We ran DFT (LDA) on the neutral O vacancy (site 3 of 4) in HBiSe2O6 (space group Cmc21, no. 36) (60-atom supercell) and found that its computed widest gap near the Fermi level is 1.995 eV and its computed gap between filled and empty levels is 1.995 eV.
We ran r2SCAN+rVV10 on Ge at the Ga position (site 2 of 2) in hexagonal Ga2S3 (site fraction 1/12) (remark: doubtful) and found that its computed widest gap near the Fermi level is 1.025 eV. As measured, undoped Ga2S3 (Cc) has a band gap of 3.4 eV.
When neutral antisite As on the P sublattice (next to 4 Al) in GaAl3P2As2 (space group P3m1, no. 156) (32-atom supercell) is calculated with DSH, the computed widest gap near the Fermi level is 2.269 eV and the computed gap between filled and empty levels is 2.269 eV.
We ran DFT-HSE06 on chalcopyrite CuGaS2 (space group I-42d, no. 122) and found that its computed widest gap near the Fermi level is 2.148 eV and its computed gap between filled and empty levels is 2.148 eV. When it is measured, the band gap is 2.4 eV (chalcopyrite, 300 K).
When LiCoC4O4 (space group P-43m) is calculated with DD-RSH-CAM, the computed widest gap near the Fermi level is 7.460 eV and the computed gap between filled and empty levels is 7.460 eV.
When Y2ScAlN4 (space group I-4, no. 82) is calculated with DD-r2SCANH, the computed widest gap near the Fermi level is 3.730 eV and the computed gap between filled and empty levels is 3.730 eV.
We ran DD-r2SCANH on Ag at the Ge position in chalcopyrite MgGeP2 (12.5% Ag substitution) (remark: doubtful: the moment doesn't fit the electron count, so bands are partly filled on this k-mesh) and found that its computed widest gap near the Fermi level is 1.612 eV, its computed gap between filled and empty levels is 0.000 eV, its net spin moment of the cell is 0.501 μB and its largest spin moment on one atom is 0.056 μB. As measured, undoped MgGeP2 (sphalerite, F-43m) has a band gap of 2.0 eV.
We ran DD-r2SCANH on a neutral Si interstitial in Ti3SiO8 (space group Pm) (24-atom cell) (remark: doubtful) and found that its computed widest gap near the Fermi level is 2.368 eV.
When Ga5AlN6 (space group Pmm2) is calculated with DFT-r2SCAN, the computed widest gap near the Fermi level is 2.482 eV and the computed gap between filled and empty levels is 2.482 eV.
When Ge at the Sb position in double perovskite Ba2ScSbO6 (site fraction 1/4) is calculated with WC, the computed widest gap near the Fermi level is 3.244 eV and the computed gap between filled and empty levels is 0.000 eV. In the lab, undoped Ba2ScSbO6 (Fm-3m) shows a band gap of 4.2 eV (powder, diffuse reflectance).
When a neutral Ba vacancy in Ba2PdSe (space group R-3m) (28-atom cell) is calculated with DFT-HSE06, the computed widest gap near the Fermi level is 0.620 eV, the computed gap between filled and empty levels is 0.000 eV and the largest spin moment on one atom is 0.240 μB.
When Sb at the Se position in MgAl2Se4 (space group I-42m, no. 121) (site fraction 1/20) is calculated with r2SCAN+D4, the computed widest gap near the Fermi level is 0.981 eV and the computed gap between filled and empty levels is 0.981 eV.
When Se at the O position (6-fold site) in Na6S2O9 (space group I4/mmm, no. 139) (site fraction 1/18) is calculated with DFT-HSE06, the computed widest gap near the Fermi level is 4.073 eV and the computed gap between filled and empty levels is 4.073 eV.
We ran HSEsol on neutral interstitial Nb in NbSeBr3 (space group P2/c, no. 13) (40-atom supercell) (remark: doubtful) and found that its computed widest gap near the Fermi level is 0.901 eV and its computed gap between filled and empty levels is 0.901 eV.
We ran DFT-PBEsol on Ga substituting for Pb in PbB2ZrO6 (space group R-3) (1 in 7) and found that its computed widest gap near the Fermi level is 2.339 eV and its computed gap between filled and empty levels is 0.267 eV.
When neutral antisite S on the Se sublattice (site 2 of 3) in Ge4SSe3 (space group P21/m, no. 11) (32-atom supercell) is calculated with LAK, the computed widest gap near the Fermi level is 1.291 eV and the computed gap between filled and empty levels is 1.291 eV. Experimentally, GeS0.25Se0.75 (alloy, Pnma) has a band gap of 1.27 eV (nanostructure, diffuse reflectance).